{"formula": "Ba2RhPdIn4", "sg": "Amm2", "xc": "r²SCAN", "K0 [GPa]": 45}
{"formula": "LaRuSn3", "sg": "Pm-3n", "xc": "r²SCAN", "K0 [GPa]": 95}
{"formula": "Ba2La2ZnW2O12", "sg": "R-3", "xc": "r²SCAN", "K0 [GPa]": 114}
{"formula": "PdTe2 (palladium ditelluride)", "sg": "C2/m", "lab value": "PdTe2 (trigonal layered CdI2-type, P-3m1): bulk modulus 59 GPa (powder, 300 K, high-pressure XRD)", "xc": "r2SCAN+rVV10", "K0 [GPa]": 72}
{"formula": "W2Rh3Ir3", "sg": "P-6m2", "xc": "r²SCAN", "K0 [GPa]": 348}
{"formula": "Ta8Pt", "sg": "I4/mmm", "xc": "r²SCAN", "K0 [GPa]": 219}
{"formula": "CsCa(CO3)F", "sg": "P-62m", "xc": "r²SCAN", "K0 [GPa]": 54}
{"formula": "TiTa2B6", "sg": "P6/mmm", "xc": "r²SCAN", "K0 [GPa]": 300}
{"formula": "witherite (BaCO3)", "sg": "Pnma", "lab value": "bulk modulus 50.4 GPa (witherite, single crystal, 298 K, high-pressure X-ray diffraction)", "xc": "r²SCAN", "K0 [GPa]": 54}
{"formula": "BaSc2O(BO3)2", "sg": "R32", "xc": "r²SCAN", "K0 [GPa]": 73}
{"formula": "C3H8NaO6P", "sg": "P21/c", "xc": "r2SCAN+rVV10", "K0 [GPa]": 23}
{"formula": "KNaFeSi4O10", "sg": "P-1", "xc": "r2SCAN+U", "K0 [GPa]": 54}
{"formula": "ZrNb2Sn", "sg": "Cmcm", "xc": "r²SCAN", "K0 [GPa]": 139}
{"formula": "Nb8Ga", "sg": "Fmmm", "xc": "r²SCAN", "K0 [GPa]": 173}
{"formula": "Sr2IrPt3Ge4", "sg": "P-4m2", "xc": "r²SCAN", "K0 [GPa]": 117}
{"formula": "Ca2Ni3PdP4", "sg": "P-4m2", "xc": "r²SCAN", "K0 [GPa]": 125}
{"formula": "Ca2Ir3Sn", "sg": "R-3m", "xc": "r²SCAN", "K0 [GPa]": 144}
{"formula": "Sr2Ru2Ge2N", "sg": "C2/m", "xc": "r²SCAN", "K0 [GPa]": 72}
{"formula": "La3AuGeSe7", "sg": "P6_3", "xc": "r2SCAN+rVV10", "K0 [GPa]": 60}
{"formula": "ScAu4In", "sg": "C2/m", "xc": "r²SCAN", "K0 [GPa]": 116}
{"formula": "Co5Si", "sg": "C2/m", "xc": "r²SCAN", "K0 [GPa]": 214}
{"formula": "TiTaC2", "sg": "R-3m", "xc": "r²SCAN", "K0 [GPa]": 298}
{"formula": "FeTaTe3", "sg": "P2_1/m", "xc": "r2SCAN+rVV10", "K0 [GPa]": 29}
{"formula": "monoclinic SiAs", "sg": "C2/m", "xc": "r2SCAN+rVV10", "K0 [GPa]": 33}